Calculated properties

crystal; space group; case; method; remark; result; experimental value
Ba4RhO6 (barium rhodium oxide); I4/mmm; neutral O vacancy (V_O) (next to 2 Rh), calculated in a cell of 33 atoms; r²SCAN; -; "mean outward displacement of first-shell atoms from the defect site -0.070 angstrom; maximum host-atom displacement 0.246 angstrom"; -
Cs4KAu5; P4/mmm; (110) surface, 5.9 Å film; GGA-PBEsol; -; electron affinity 2.10 eV; -
NaCaYF6; P3; neutral H interstitial, 27-atom cell; HSE; -; "calculated width of the largest electronic gap close to E_F 5.608 eV; calculated energy of the lowest unoccupied state relative to the highest occupied state 5.608 eV; M_tot per cell 1 μB; maximum site-projected spin moment 0.395 μB"; -
CaMo2Ge2C; P4/mmm; neutral Ca on the Mo site (Ca_Mo), calculated in a cell of 24 atoms; r²SCAN; -; density of states within about 0.4 eV of the Fermi energy 0.426 states/eV per atom; -
ZrTi2Pt4Si4 (zirconium titanium platinum silicide); Imm2; -; HISS; -; calculated band gap E_g 0.00 eV; -
Ni2B (nickel boride); I4/mcm; Sc dopant on a Ni site (Sc_Ni), 1 in every 16 substituted; r2SCAN+rVV10; -; density of states within about 0.4 eV of the Fermi energy 0.532 states/eV per atom; -
LiCuAl2Se4 (lithium copper aluminum selenide); I-42m; -; PET-MAD-S 1.6 (machine-learned potential); -; "VRH shear modulus G 24.53 GPa; Young's modulus (Voigt–Reuss–Hill average) 63.72 GPa; stiffness matrix element C11 73.46 GPa; stiffness matrix element C12 45.99 GPa; stiffness matrix element C13 41.11 GPa; stiffness matrix element C33 72.30 GPa"; -
MgSnC2O6; R-3; Ga dopant on a C site (Ga_C), 1 in every 14 substituted; GGA-PBEsol; -; "M_tot per cell 1 μB; maximum site-projected spin moment 0.057 μB"; -
CaLaAuSn intermetallic; F-43m; Sb dopant on a Sn site (Sb_Sn), 1 in every 8 substituted; DFT-LDA; doubtful: it includes the strain energy of another functional's geometry; substitution energy -0.69 eV; -
RbZn4P3; R-3m; Si substituting for P (4-fold site), 1 in 12; TASK; doubtful: the moment doesn't fit the electron count, so bands are partly filled on this k-mesh; "M_tot per cell 0.560 μB; maximum site-projected spin moment 0.090 μB"; -
V2O5 (vanadium oxide); Cc; neutral O vacancy (Vac_O) (site 3 of 5), calculated in a cell of 28 atoms; SCAN+rVV10; -; "calculated width of the largest electronic gap close to E_F 1.690 eV; calculated energy of the lowest unoccupied state relative to the highest occupied state 0.333 eV"; undoped V2O5 (orthorhombic Pmmn): optical gap = 2.08 eV (powder, 300 K, UV-vis diffuse reflectance)
ordered PbS0.4Se0.2Te0.4; Imm2; Br dopant on a S site (Br_S) (site 1 of 2), 25% Br doping; r²SCAN; -; "cell length a 4.506 angstrom; lattice parameter b 6.328 angstrom; c lattice constant 21.97 angstrom; avg. dopant–NN distance (6 neighbors) 3.300 angstrom; relative change in volume per atom 2.740 %"; -
ZrCoGa intermetallic; P-62m; (10-10) slab, t_film = 19.8 Å; GGA-PBEsol; -; density of states within about 0.2 eV of the Fermi energy 0.770 states/eV per atom; -
ordered GaP0.4Sb0.6; Imm2; (100) slab, t_film = 6.2 Å; r2SCAN-L; doubtful: it includes the strain energy of another functional's geometry; specific surface energy 0.61 J m-2; -
Au3AgZn4; R-3m; neutral Au vacancy (14-fold site), 32-atom cell; HSE; -; density of states within about 0.4 eV of the Fermi energy 0.219 states/eV per atom; -
CaAuAl4Ge2 (calcium gold aluminum germanide); R-3m; neutral Ge vacancy (V_Ge), calculated in a cell of 32 atoms; r2SCAN+SOC; -; density of states within about 0.4 eV of the Fermi energy 0.182 states/eV per atom; -
Co2ZrTi2Ge4; C2/m; -; GGA-PBEsol; -; atomic volume 14.8 A^3/atom; -
InAlTe3 (indium aluminum telluride); P21/c; (001) slab, t_film = 11.1 Å; mBEEF; -; ionization potential 5.66 eV; -
Ir2NiCu2Al5 intermetallic; Amm2; (010) slab, t_film = 6.3 Å; HISS; doubtful: it includes the strain energy of another functional's geometry; specific surface energy 1.59 J m-2; -
HfNb2VN4; P3m1; neutral Hf-on-Nb antisite (site 1 of 2), 32-atom cell, from the pure elements; r²SCAN; doubtful; E_form -0.87 eV; -
LaScTiIr2 intermetallic; I-4m2; (100) slab, t_film = 6.4 Å; r2SCAN+D3(BJ)-ATM; -; specific surface energy 1.69 J m-2; -
InPO4; I-4; (100) slab, t_film = 7.8 Å; DFT-LDA; doubtful: it includes the strain energy of another functional's geometry; specific surface energy 0.32 J m-2; -
KMgSbBr2Cl4; C2; -; r²SCAN; -; ΔH_f -1.60 eV per atom; -
KTlCl2 (potassium thallium chloride); R3m; Ba dopant on a K site (Ba_K), 1 in every 7 substituted; PET-OMat-S (machine-learned potential); -; substitution energy -0.73 eV; -
LuInI6 (lutetium indium iodide); C2; -; mBEEF; -; calculated E_g (direct) 2.257 eV; -
Si2C; I-4m2; neutral Si vacancy (V_Si) (next to 2 C), calculated in a cell of 54 atoms; v2-sregTM; -; density of states within about 0.4 eV of the Fermi energy 0.117 states/eV per atom; -
PdAsS; P213; Br dopant on a S site (Br_S), 1 in every 8 substituted; r²SCAN; -; substitution energy 0.74 eV; -
PbPdO2 (lead palladium oxide); Imma; neutral Pb vacancy (V_Pb), vs. pure elements, 32 atoms/cell; GGA-PBEsol; -; E_form 2.91 eV; -
CuSn2 intermetallic; Pnma; -; r2SCAN+SOC; -; density of states within about 0.4 eV of the Fermi energy 0.377 states/eV per atom; -
TaNbCo5Ni intermetallic; P4/mmm; neutral Ni vacancy (V_Ni), calculated in a cell of 32 atoms; r2SCAN-L; -; density of states within about 0.4 eV of the Fermi energy 0.916 states/eV per atom; -
TiMn2S6 (titanium manganese sulfide); -; 2D sheet; DFT-LDA; -; electron work function 5.83 eV; -
NaBi2TaO6; R3; Mo substituting for Ta, 1 in 4; HSE; -; substitution energy 3.79 eV; -